Computed values

When hexagonal ScV3As5 in P-62m (at 2 gigapascals) is calculated with GGA-PBEsol, the volume is 22.1 Å^3/atom. We ran GGA-PBEsol on orthorhombic LaCoO3 (lanthanum cobaltite) in Imma and found that its electronic density of states near the Fermi level (within about 0.2 eV) is 0.739 states/eV per atom, its spin polarization ratio near the Fermi energy is -67.90 % and its highest spin moment of any atom is 1.111 Bohr magnetons. We ran rVV10 on MoSnS4 in P2/m and found that its incompressibility is 42 GPa. When TaSi in P63/mmc (at 4.5 GPa) is calculated with DFT-LDA, the (V − V_0)/V_0 is -3.131 %. We ran r²SCAN on hexagonal MnTe (manganese telluride) in P6_3/mmc (+1% (11-20) biaxial strain) and found that its net magnetic moment μ is 0.00 μB/atom. We ran GGA-PBE on orthorhombic In3AlNSb3 in Pmm2 (-0.5% (001) biaxial strain) and found that its electronic density of states near the Fermi level (within about 0.2 eV) is 0.222 states/eV per atom, its strain energy per atom is 0.313 meV atom⁻¹ and its mean in-plane stress σ_∥ (positive = tensile) is -0.315 GPa. We ran GGA-PBEsol on cubic IrSb3 (iridium triantimonide) in Im-3 (-2.4% strain applied along the [111] axis) and found that its computed E_g is 0.16 eV. When an atomically thin sheet of PtPdS4 (-1.5% in-plane biaxial strain) is calculated with GGA-PBEsol (remark: doubtful), the electron band mass is 0.42 m_0. We ran r²SCAN on wurtzite indium phosphide and found that its computed E_g is 1.11 eV. Experimentally, InP (P63mc) has a band gap of 1.42 eV (nanostructure, 300 K, photoluminescence). When an atomically thin sheet of Nb2MoReSeS7 (-1.5% in-plane biaxial strain) is calculated with r²SCAN, the electronic density of states near the Fermi level (within about 0.2 eV) is 0.326 states/eV per atom, the strain energy per atom is 7.262 meV atom⁻¹ and the average in-plane stress σ_2D (+ tensile, − compressive) is -2.515 N/m. We ran MACE-MPA-0 (machine-learned potential) on cubic sodium selenoantimonate and found that its formation energy is -0.75 eV/atom. We ran GGA-PBEsol on β-diniobium nitride ((0001) plane strained biaxially by +2.4%, remaining dimensions unchanged) and found that its computed E_g is 0.00 eV. As measured, unstrained Nb2N (hexagonal, P63/mmc) has a band gap of 0 eV (a metal, no gap). When trigonal TaSnS2Se2 in P3m1 (-1.6% (0001) biaxial strain) is calculated with optB88-vdW (remark: doubtful), the strain energy per atom is 5.590 meV atom⁻¹. When tetragonal MgCu2SnTe4 in I-4 is calculated with GGA-PBEsol (remark: doubtful: it includes the strain energy of another functional's geometry), the formation energy is -0.26 eV/atom. We ran PET-OMAD-S (machine-learned potential) on luzonite-type Ga3InP4 in P-43m and found that its Voigt–Reuss–Hill shear modulus is 38.86 GPa, its Young's modulus (Voigt–Reuss–Hill average) is 99.35 GPa, its elastic constant C11 is 109.2 GPa, its elastic constant C12 is 57.51 GPa, its elastic constant C44 is 51.04 GPa and its Poisson's ratio from the Hill-averaged bulk and shear moduli is 0.279. When Na2MgSe2 in Ibam (+2.4% uniaxial strain along [001], other dimensions held) is calculated with PET-OMat-S (machine-learned potential), the strain energy per atom is 1.408 meV atom⁻¹ and the uniaxial tensile stress (negative in compression) is 0.705 GPa.